DFT results

| crystal | symmetry | system | method | mean atomic volume [Å3/atom] | expt. |
|---|---|---|---|---|---|
| TaGeC₂ | P3m1 | - | PBE | 13.3 | - |
| FeV3O6F2 | Amm2 | - | PBE+U | 11.1 | - |
| SiPbN₂F₂ | Cmmm | - | AM05 | 12.1 | - |
| Al₃Sn | C2/m | - | PET-OMAD-S (machine-learned potential) | 19.2 | - |
| TiAl3 | Cmmm | - | EAM (force field) | 17.1 | - |
| Cs₄TiSnCl₁₂ | P4/mmm | - | PET-MAD-S 1.6 (machine-learned potential) | 31.2 | - |
| ScCuMn₂S₄ | P4/mmm | P = 4 GPa | PBE | 15.4 | - |
| MgCuO₂ | P6̄m2 | - | PBEsol | 10.9 | - |
| Y₂GaAlN₄ | Pmm2 | - | PBE | 13.9 | - |
| ordered Hf₀.₇₅Zr₀.₂₅O₂ | P1 | biaxial ε_∥ = +1.5%, (001) plane | PBE | 11.6 | - |
| NaCuPdH4 | I-4m2 | - | PET-OMAD-S (machine-learned potential) | 9.5 | - |
| Bi₂S₃ | R3̄m | +2% [112̄0] uniaxial strain | PBE+D3(BJ) | 25.6 | unstrained Bi2S3 (Pnma): volume 25.36 Å³/atom (diffraction) |
| Mg₂Cd₄Se₃Te₃ | P3m1 | P = 3 GPa | PET-OMAD-S (machine-learned potential) | 28.8 | - |
| Li₄NCl | R3̄m | - | PET-OMAD-S (machine-learned potential) | 12.3 | - |
| sphalerite (ZnS) | - | biaxial ε_∥ = +1%, (001) plane | Stillinger-Weber (force field) | 19.9 | unstrained ZnS (F-43m): volume 19.84 Å³/atom (diffraction) |
| CaAuAs | P63/mmc | +1% biaxial strain in the (10-10) plane | vdW-DF-cx | 22.5 | - |
| Sc₂V | P6̄m2 | - | SevenNet-0 (machine-learned potential) | 20.3 | - |
| MgCd4Se5 | I-4m2 | +1% uniaxial strain along [110] | PET-OMAD-S (machine-learned potential) | 27.8 | - |
| TiVN2 | R-3m | - | PET-OMAD-S (machine-learned potential) | 8.8 | - |
| Hg2SeTe | Amm2 | - | MACE-MPA-0 (machine-learned potential) | 28.9 | - |
| PbGeO2 | P4/nmm | - | rev-vdW-DF2 | 17.6 | - |
| Sr₂RuMnO₆ | I4/m | - | PBE+U | 12.4 | - |
| Cu₂CoSnS₄ | Fmm2 | - | PBEsol | 18.7 | Cu2CoSnS4 (I-42m): volume 19.63 Å³/atom (diffraction) |
| Ba₂ZrPbO₆ | P4/mmm | - | PBEsol | 15.1 | - |
| HfZr₂TiO₈ | Pmm2 | - | SevenNet-0+D3(BJ) (machine-learned potential) | 10.9 | - |
| Al5P3As2 | Imm2 | - | GFN1-xTB (tight binding) | 21.5 | - |
| Na₃Cl₂I | P3̄m1 | - | LDA | 23.7 | - |
| Lu₄RuCo₆Ge₆ | Im3̄m | - | PBE | 15.3 | - |
| BaSc₂TiO₆ | R32 | P = 2.5 GPa | PBE | 13.2 | - |
| HfSiC₂ | R3m | +0.5% [11̄00] uniaxial strain | PET-OMat-S (machine-learned potential) | 13.4 | - |
| ZrVSiN | R3m | - | LDA | 12.9 | - |
| ordered Mg₀.₆Zn₀.₄O | I4/mmm | P = 20 GPa | rigid-ion Morse (force field) | 8.5 | - |